Calculated properties

crystal, symmetry, case, method, remark, result, measured
cubic BaSnO3, Pm-3m, -, DFT-r2SCAN, -, bulk modulus 158 GPa, "bulk modulus = 178 GPa (cubic perovskite, powder, high-pressure x-ray diffraction)"
InGa3P2As2, Pm, -, DFT-r2SCAN, -, shear modulus (Hill average) 44.91 GPa; Young's modulus (Hill average) 112.1 GPa; energy of mixing from In2PAs and Ga2PAs in the Pmn21 structure 14.88 meV/atom; Poisson's ratio (Hill average) 0.248; Vickers hardness (empirical estimate) 6.781 GPa; longitudinal speed of sound in a polycrystal 5.244 km/s, -
Ni3S2, R32, -, PET-MAD-S 1.6 (machine-learned potential), -, volume 13.1 Å³ per atom, volume = 13.50 Å³/atom (diffraction)
Ge2ScBiSeTe4, Cm, -, DFT-PBEsol, -, calculated band gap 0.57 eV, -
Ti2HfCN2, I4/mmm, "Se on the N site, 1 in every 10 substituted", DFT-PBEsol, -, lattice constant a 3.145 Å; lattice constant c 13.17 Å; mean distance from the doped site to its 6 nearest neighbours 2.461 Å; change in volume per atom 4.914 %, -
L10 PdNi, -, -, DFT-PBE, -, density of states within about 0.2 eV of the Fermi level 1.580 states/eV per atom; mean Fermi velocity 2.929 10⁵ m/s; spin polarisation near the Fermi level -73.70 %; largest spin moment on one atom 0.797 μB, -
MgZnSiO4, Imma, -, AM05, -, volume 9.6 Å³ per atom, -
MnBi2Te4, R-3m, "sheet, 2 layers thick", PBE+D3(BJ), -, cleavage energy 0.45 J/m², -
TiO2(001) surface, Pnma, film 9.0 angstroms in thickness, DFT-PBEsol, -, calculated band gap 2.66 eV, bulk TiO2 (phase not stated): band gap = 3.0 eV (bulk)
Ca2InN(001) surface, Cmcm, film 12.5 angstroms in thickness, vdW-DF-cx, doubtful: it includes the strain energy of another functional's geometry, surface energy 0.77 J/m², -
TiNbSi4, Amm2, -, DFT-PBE, -, density of states within about 0.4 eV of the Fermi level 0.413 states/eV per atom, -
β-GaSe, P63/mmc, "sheet, 2 layers", GLLB-SC, -, hole mass (harmonic mean over directions) 2.903 m_e, -
Ba2CuO3(001) surface, Immm, film 13.0 angstroms in thickness, MACE-MPA-0 (machine-learned potential), -, surface energy 0.42 J/m², -
In2GaSe2S, Cm, "sheet, thickness 1 layer", PBE+D3(BJ), -, energy of formation -0.48 eV per atom, -
NbC(0001) surface, P63/mmc, film 6.7 angstroms in thickness, DFT-PBE, -, mean distance to the nearest neighbour 2.120 Å; distance between the film's outermost nuclei 4.568 Å; shortest distance between two atoms 2.091 Å, -
CdTe, -, -, RPBE, -, calculated band gap 0.89 eV, band gap = 1.5 eV (bulk)
ordered PbS0.75Te0.25(100) surface, C2/m, film 21.3 angstroms in thickness, DFT-PBE, -, calculated smallest direct gap 0.818 eV, -
WO3, P4/nmm, -, DFT-r2SCAN, -, elastic constant C44 60.67 GPa; Poisson's ratio (Hill average) 0.252; longitudinal speed of sound in a polycrystal 6.536 km/s; transverse speed of sound in a polycrystal 3.762 km/s; elastic Debye temperature 516.8 K, "WO3 (phase not stated): Debye temperature = 380 K (1 to 55 K, calorimetric, heat capacity)"
ordered HgSe0.8Te0.2(100) surface, I-4m2, film 8.8 angstroms in thickness, DFT-PBEsol, -, mean distance to the nearest neighbour 2.619 Å; distance between the film's outermost nuclei 7.291 Å; shortest distance between two atoms 2.585 Å, -
Ag, -, "(0001) film, roughly 10 angstroms thick", RPBE+D3+SOC, -, density of states within about 0.2 eV of the Fermi level 0.297 states/eV per atom, -
Fe2SbAsS2(010) surface, P-1, film 10.8 angstroms in thickness, DFT-PBEsol, doubtful, mean distance to the nearest neighbour 2.227 Å; distance between the film's outermost nuclei 9.261 Å; shortest distance between two atoms 2.120 Å, -
GeSi3C3Sn, P3m1, -, GFN1-xTB (tight binding), -, density of states within about 0.4 eV of the Fermi level 0.098 states/eV per atom, -
Sr2ZnMoO6, I4/m, "neutral Sr vacancy, 30-atom cell", DFT-r2SCAN, -, mean outward shift of the defect site's first shell of neighbours 0.060 Å; largest shift of a host atom 0.324 Å, -
B27 TiSi(001) surface, -, film 7.4 angstroms in thickness, DFT-PBEsol, -, work function 4.12 eV, -